SCAN gives KBaAs (space group F-43m) a V/N of 40 Å³ per atom.
Experimentally, AlSb (F-43m) at ambient pressure has a band gap of 1.6 eV. HSE06 gives AlSb (space group F-43m) (under 3 GPa) a calculated electronic band gap of 1.7 eV.
LDA gives LiAgTa2Se6 (space group R3) a direction-averaged hole mass mh (harmonic mean) of 0.395 m_e.
r2SCAN predicts that TiTaW2Mo4 (space group P4/mmm) has a resistivity ρ at 300 K of 5 μΩ·cm.
PBEsol predicts that Cs2TlVSe4 (space group I-42m) (uniaxial ε_[110] = -2.25%, ε⊥ = 0) has a calculated direct gap Eg,dir of 1.613 eV.
When BeO (P63mc) at ambient pressure is measured, the thermal conductivity is 250 W/(m K) (approximate). PBEsol predicts that BeO (space group Pm-3n) (at 5 GPa) has a lowest zone-centre optic mode frequency (negative when imaginary) of 316.4 cm-1, an isotropic average of the lattice thermal conductivity tensor at room temperature of 70.48 W m-1 K-1 and a directionally averaged lattice thermal conductivity at room temperature without isotope scattering of 70.66 W m-1 K-1.
r2SCAN gives Ga4AlP3As2 (space group R3m) (+3% biaxial strain in the (10-10) plane) an elastic strain energy of 19.96 meV per atom and a mean biaxial stress (tension positive) of 4.806 GPa.
SCAN gives Sn2TeSe6 (space group P-31m) an average electron effective mass of 0.43 m_e.
HSEsol predicts that SnGe8C3 (space group Pmm2) has a V/N of 18 Å³ per atom.
LDA predicts that LaPdMnGe2 (space group I-4m2) (+2% (110) biaxial strain, out-of-plane dimension fixed) has a magnetization M of 0.8 Bohr magnetons per atom.
PET-OMat-S (machine-learned potential) gives ordered CuIn0.5Ga0.5Se2 (space group I-42m) a maximum zone-centre vibrational frequency of the computational cell of 234.1 cm-1.
PBEsol gives TlScF6 (space group R-3) (uniaxially strained by +2.4% along [0001]) a lowest zone-centre optic mode frequency (negative when imaginary) of 84.00 cm-1, an average high-frequency dielectric constant of 2.554, an isotropically averaged refractive index n(λ → ∞) of 1.598 and a linear birefringence (e-ray index minus o-ray index) of 0.036.
HISS predicts that PbCdSnS3 (space group P3m1) (remark: doubtful) has an average electron effective mass of 0.27 m_e.
Measurements on unstrained Cu2O (cubic, Pn-3m) find a = 4.26 Å. Measurements on unstrained Cu2O (cuprite, Pn-3m) find a density of 6.1 g/cm³ (specific gravity). r2SCAN predicts that cuprite Cu2O (+3% (111) biaxial strain) has a cell parameter a of 4.271 Å, a volumetric mass density of 6.128 g cm⁻³, a ⟨dNN⟩ of 1.848 Å, a minimum first-shell distance around Cu of 1.841 Å, a maximum first-shell bond length around copper of 1.855 Å and a strain perpendicular to the (111) plane of -5.260 %.
DD-RSH-CAM predicts that rhombohedral perovskite BiAlO3 (+2.4% (11-20) biaxial strain) has a calculated electronic band gap of 5.1 eV.
r2SCAN gives CdZn2Se2Te (space group P3m1) a direction-averaged hole mass mh (harmonic mean) of 0.228 m_e.
PET-OMat-S (machine-learned potential) predicts that Ga5AlPSb5 (space group P3m1) has a V/N of 29 Å³ per atom.
r2SCAN predicts that ordered In0.6Al0.4P0.4Sb0.6 (space group R3m) (+3% (0001) biaxial strain, out-of-plane dimension fixed) has a ⟨dNN⟩ of 2.625 Å, a minimum first-shell distance around In of 2.585 Å and a maximum first-shell bond length around indium of 2.874 Å.
r2SCAN+SOC gives CsCl-type NiMn (uniaxially strained by +4.5% along [001]) a near-Fermi-level density of states (DOS, window half-width ≈ 0.2 eV) of 0.380 states/eV per atom, a highest spin moment of any atom of 3.815 μB and a largest orbital moment magnitude on any atom of 0.047 μB.
PET-MAD-S 1.6 (machine-learned potential) predicts that PbMg2ZnSeTe3 (space group Amm2) (remark: without LO-TO splitting) has a highest phonon wavenumber at q = 0 (without LO–TO splitting) of 223 cm-1.
PET-OMAD-S (machine-learned potential) predicts that InGaAlP3 (space group P3m1) (+0.5% (0001) biaxial strain) has an isotropic average of the lattice thermal conductivity tensor at room temperature of 30.32 W m-1 K-1, a lattice thermal conductivity κ⊥ (normal to c) at room temperature of 34.91 W m-1 K-1, a lattice thermal conductivity κL along c at room temperature of 21.15 W m-1 K-1 and a directionally averaged lattice thermal conductivity at room temperature without isotope scattering of 30.76 W m-1 K-1.
GAM gives In6Bi3Te2Se (space group C2/m) a V/N of 34 Å³ per atom.
WC gives Nb3In (space group Cmmm) (remark: doubtful: it includes the strain energy of another functional's geometry) an energy difference ΔE with respect to the P4/mmm phase of 67.45 meV per atom.
HISS predicts that Ba2OsBiO6 (space group R-3) (under 3 GPa) (remark: not the ground state) has a calculated electronic band gap of 2.7 eV.